First-principles data

## AgBiO2 (space group P4mm)
MACE-MPA-0 (machine-learned potential) results
remark: doubtful: it relaxed to a cell whose proportions differ from the given one's by over 8%; without LO-TO splitting
highest-frequency Γ mode without LO–TO splitting: 374 cm^-1

## AlB2-type HfB2 (space group P6/mmm), biaxially strained by +2.4% in the (0001) plane
LDA results
remark: without LO-TO splitting
highest-frequency Γ mode without LO–TO splitting: 757 cm^-1

## FeCo3 (space group C2/m)
PET-OMat-S (machine-learned potential) results
remark: without LO-TO splitting
highest-frequency Γ mode without LO–TO splitting: 275 cm^-1

## TiS (space group P-6m2), +2% uniaxial strain along [0001]
r2SCAN results
remark: without LO-TO splitting
highest-frequency Γ mode without LO–TO splitting: 367 cm^-1

## ordered Ta0.5Nb0.5C (space group P4/mmm)
PET-OMat-S (machine-learned potential) results
remark: without LO-TO splitting
highest-frequency Γ mode without LO–TO splitting: 573 cm^-1

## Ni2ThGe2 (space group I4/mmm), (001) plane strained biaxially by +1.5%, remaining dimensions unchanged
r2SCAN results
remark: without LO-TO splitting
highest-frequency Γ mode without LO–TO splitting: 234 cm^-1

## Al2NP (space group R3m), +2.4% biaxial strain in the (0001) plane, other dimensions held
vdW-DF-cx results
remark: without LO-TO splitting
highest-frequency Γ mode without LO–TO splitting: 617 cm^-1

## B11 AgTi
EAM (force field) results
remark: without LO-TO splitting
highest-frequency Γ mode without LO–TO splitting: 258 cm^-1

## MoSnS4 (space group P-6m2)
LDA results
remark: without LO-TO splitting
highest-frequency Γ mode without LO–TO splitting: 429 cm^-1

## ZrGeO4 (space group Cmmm)
PBEsol results
remark: without LO-TO splitting
highest-frequency Γ mode without LO–TO splitting: 781 cm^-1
expt.: ZrGeO4 (I41/a): highest zone-centre phonon = 802 cm⁻¹ (powder, Raman spectroscopy)

## Al2GaSb3 (space group I-4m2), under uniaxial strain of +0.5% in the [001] direction
PBE results
remark: without LO-TO splitting
highest-frequency Γ mode without LO–TO splitting: 326 cm^-1

## MgB2TiO6 (space group R-3)
PBE results
remark: without LO-TO splitting
highest-frequency Γ mode without LO–TO splitting: 1178 cm^-1